Simulation summary

With hybrid DFT (HSE06), we obtain for Ce2Ho3Pa3O16 (space group P-4m2) (remark: 4f levels left out) a theoretical bandgap of 3.56 eV. With hybrid DFT (HSE06), we obtain for La2WO6 (space group I41/acd) a cell volume per atom of 15.0 Å³ per atom. As measured, La2WO6 (Pmn21) has a volume of 15.04 Å³/atom (298 K, diffraction). Calculations on the (111) surface of Cs3SnTe3 (space group C2/c) with DFT (r2SCAN) yield a surface formation energy of 0.21 J m⁻². Calculations on alpha-LiGaO2 (space group R-3m) with r2SCAN+rVV10 yield a magnetic moment per atom of 0.00 Bohr magnetons per atom. With DFT (r2SCAN), we obtain for Ag3Mg2AsO6 (space group P63/mcm) a B_0 of 131 GPa. Calculations on MoIr5Pt3 (space group R-3m) with DFT (r2SCAN) yield a theoretical bandgap of 0.00 eV. Calculations on CsMo3Se3 (space group P63/m) with r2SCAN+rVV10 yield a mass density of 6.15 g/cm3, an E_hull (compound itself excluded from the hull) of -60 meV/atom and an energy of cohesion of 4.70 eV/atom. Experiment gives it a density of 6.15 g/cm³ (X-ray density). With r2SCAN+rVV10, we obtain for LiBiSe2 (space group R-3m) a B_0 of 43 GPa. Calculations on GaVO4 (space group Cmcm) with hybrid DFT (HSE06) yield a theoretical bandgap of 4.88 eV. Calculations on Ti15S28 (space group P321) with r2SCAN+rVV10 (remark: the magnetic order is undecided) yield a magnetic moment per atom of 0.00 Bohr magnetons per atom. With DFT (r2SCAN), we obtain for KLaCuH5 (space group Ama2) a formation energy per atom of -0.41 eV/atom. With DFT (r2SCAN), we obtain for La3CuO3Se2 (space group P4/nmm) a B_0 of 78 GPa. With DFT (r2SCAN), we obtain for ScHf2TaCo4Sb4 (space group P-42m) a magnetic moment per atom of 0.00 Bohr magnetons per atom. Calculations on InSn3 (space group I-42d) with r2SCAN+rVV10 yield a cell volume per atom of 27.4 Å³ per atom. With DFT (r2SCAN), we obtain for Pb2ZrO6 (space group Pbcn) a magnetic moment per atom of 0.00 Bohr magnetons per atom. Calculations on SrB2Se4 (space group P21/c) with DFT (r2SCAN) yield a formation energy per atom of -0.81 eV/atom.